Sn2Ge2SSe3 (Pm) by LDA (remark: doubtful: it includes the strain energy of another functional's geometry) => formation energy -0.34 eV per atom
rutile hafnium oxide, ε_biax = +3.6% in the (001) plane by LDA => volume 12.8 Å³ per atom; vs expt.: unstrained HfO2 (P21/c): volume 11.53 Å³/atom (diffraction)
η-AuSn4 (Ccce, #68) by PBEsol => volume 24.8 Å³ per atom; vs expt.: AuSn4 (Aea2): volume 24.84 Å³/atom (diffraction)
Y3Ti3Al2C2 (P4mm, #99), ε_biax = +3% in the (100) plane by r2SCAN => density of states within about 0.2 eV of the Fermi level 0.726 states/eV per atom
InGaAl2O6 (R3), -2% biaxial strain in the (10-10) plane by PBE (remark: doubtful) => hole mass (harmonic mean over directions) 1.797 m_e
ZrPtSe4 (P2/m), +2.25% shear strain between [001] and [010] by PBE+D3(BJ) (remark: without LO-TO splitting) => highest zone-center phonon 241 cm⁻¹
Ta2GaC MAX phase, uniaxially strained by +1% along [0001] by r2SCAN => density of states within about 0.2 eV of the Fermi level 0.359 states/eV per atom
HgPNI2 (Amm2, #38), at a pressure of 2 GPa by LDA => hole mass (harmonic mean over directions) 0.803 m_e
SnReSe4 (P-6m2, #187), [11-20]–[1-100] shear strain: +2.4% by rev-vdW-DF2 => density of states within about 0.2 eV of the Fermi level 0.563 states/eV per atom, energy relative to the unstrained cell 0.720 meV/atom, shear stress 0.464 GPa
Cs2Cr2Sb2O7 (C2/m) by r2SCAN => magnetic moment 0.00 μB per atom
Pb2Bi (P6/mmm, #191) by SevenNet-0 (machine-learned potential) (remark: without LO-TO splitting) => highest zone-center phonon 56 cm⁻¹
PbSiCSe (R3m), at 2 GPa by MACE-MPA-0 (machine-learned potential) => volume 23.6 Å³ per atom
ordered In0.25Al0.75N (P3m1, #156), uniaxially strained by -2.4% along [0001] by PBEsol => volume 11.5 Å³ per atom
zirconium silicate (F-43m, #216), ε_biax = -1% in the (110) plane by rigid-ion Morse (force field) => energy relative to the unstrained cell 1.638 meV/atom, mean in-plane stress, positive in tension -1.057 GPa
MoZrTiN3 (P3m1, #156) by PBEsol => density of states within about 0.2 eV of the Fermi level 0.488 states/eV per atom
MoVSe4 (Pc, #7) by PBEsol => formation energy -0.35 eV per atom